Simulation summary

According to DFT (r2SCAN), monoclinic ordered Mn3Ge0.5Si0.5 (C2/m) has a computed energy gap of 0.00 eV.

At the r²SCAN+rVV10 level, orthorhombic SeF4 (P2_12_12_1) shows a computed energy gap of 4.98 eV.

At the hybrid DFT (HSE06) level, rhombohedral InHgAsSe (R3m) shows a computed energy gap of 0.18 eV.

When V2Mn2O7 (C2/m) is measured, the band gap is 1.75 eV (beta, monoclinic thortveitite-like, powder, UV-vis diffuse reflectance). According to r²SCAN+U+rVV10, thortveitite-type V2Mn2O7 has a computed energy gap of 1.15 eV.

At the DFT (r2SCAN) level, trigonal NiWP8 (P-31c) shows a computed energy gap of 0.00 eV.

At the hybrid DFT (HSE06) level, monoclinic MnNaSi2O6 (C2/c) shows a computed energy gap of 3.03 eV.

At the hybrid DFT (HSE06) level, monoclinic Zn3As2O8 (P2_1/c) shows a computed energy gap of 4.40 eV.

According to hybrid DFT (HSE06), monoclinic GaAg2Te3 (Cc) has a computed energy gap of 0.00 eV.

According to GW (G₀W₀@r²SCAN), rhombohedral TiMgN2 (R-3m) has a computed energy gap of 1.33 eV.

According to HSE06 with spin-orbit coupling, tetragonal ordered Cd0.5Zn0.5SiP2 (I-4) has a computed energy gap of 2.12 eV.

At the GW (G₀W₀@r²SCAN) level, orthorhombic InLaO3 (Pnma) (start: r²SCAN) shows a computed energy gap of 4.70 eV.

According to HSE06+D3, Al5Yb3O12 garnet has a computed energy gap of 5.18 eV.

At the an optimally tuned hybrid with spin-orbit coupling level, K2ZrO3 (Pnma) shows a computed energy gap of 6.54 eV.

In experiments on GaInO3 (C2/m), the band gap is 3.3 eV (β-Ga2O3 type, approximate). According to hybrid DFT (HSE06), β-GaInO3 has a computed energy gap of 3.44 eV.

According to hybrid DFT (HSE06), hexagonal In2SrP2 (P6_3/mmc) has a computed energy gap of 1.02 eV.

At the hybrid DFT (HSE06) level, Ba2Sb2S5 (Pca21) shows a computed energy gap of 1.79 eV.